1. CdBeSeTe (P3m1), Br substituting for Te, 1 in 9: DFT (r2SCAN) (remark: doubtful: it includes the strain energy of another functional's geometry) ΔE_sub 1.1 eV
2. TiSi2O6 (C222), Sn atom occupying a Ti lattice site, 1 in 4: DFT (PBEsol) lattice parameter a 5.186 angstrom, length of lattice vector b 9.478 angstrom, c 5.853 angstrom, avg. dopant–NN distance (4 neighbors) 1.922 angstrom, volumetric strain based on volume per atom 0.644 %
3. SiGe3 (Cc): DFT (PBE) average volume per atom 21 Å³/atom
4. altaite (lead telluride): DFT-LDA shear modulus (VRH average) 31.16 GPa, polycrystalline Young's modulus (Hill) 77.12 GPa, C11 138.6 GPa, C12 4.19 GPa, C44 17.54 GPa, polycrystalline Poisson's ratio ν (Hill average) 0.238 [measured: shear modulus 21.1 GPa (300 K, from measured sound speeds, ultrasonic pulse-echo), Young's modulus 56.9 GPa, C11 107.95 GPa (single crystal, 303.2 K), C12 7 GPa (single crystal, 300 K), C44 13 GPa (altaite, 298 K), Poisson's ratio 0.28 (rock salt, ultrasonic sound velocity)]
5. A15 triniobium tin, neutral vacancy on the Sn sublattice, 32-atom cell, Sn-rich: SevenNet-0 (machine-learned potential) E_form 3.6 eV
6. Mo2SSe3 (P2/m), atomically thin sheet, 1 layer: PBE+D3(BJ) enthalpy of formation -0.7 eV per atom
7. Mg2Zn2CdO5 (Cm): DFT-LDA enthalpy of formation -1.9 eV per atom
8. alpha-MnTe (P63/mmc), (11-20) surface, 8.4 Å film: DFT (PBEsol) (remark: not the ground state) net magnetic moment μ 2.2 μB per atom